DFT results

TbCuSi (P63/mmc) by r²SCAN → density 7.43 g/cm³, energy above competing phases -62 meV/atom, states at Fermi level 0.39 per eV per atom
monazite-type bismuth phosphate by r²SCAN → volume 12 Å³/atom [measured: BiPO4 (P21/m): volume 13.44 Å³/atom (diffraction)]
HfRu2Si (Fm-3m, #225) by r2SCAN+rVV10 → bulk modulus 253 GPa
Ca3AuAl3Ge2 (P-62m) by r2SCAN+rVV10 → calculated band gap 0.0 eV
Sn3Al2Ga8Mg3P16 (P23, #195) by HSE06 → calculated least direct gap 2.30 eV, calculated band gap with spin-orbit coupling 2.27 eV
V2Ta3AgO13 (P1, #1) by r2SCAN+rVV10 → magnetic moment 0.0 μB/atom
Gd2NH3 (Pn-3m) by r²SCAN → volume 13 Å³/atom
Ho2Pb2O7 pyrochlore by r²SCAN → volume 14 Å³/atom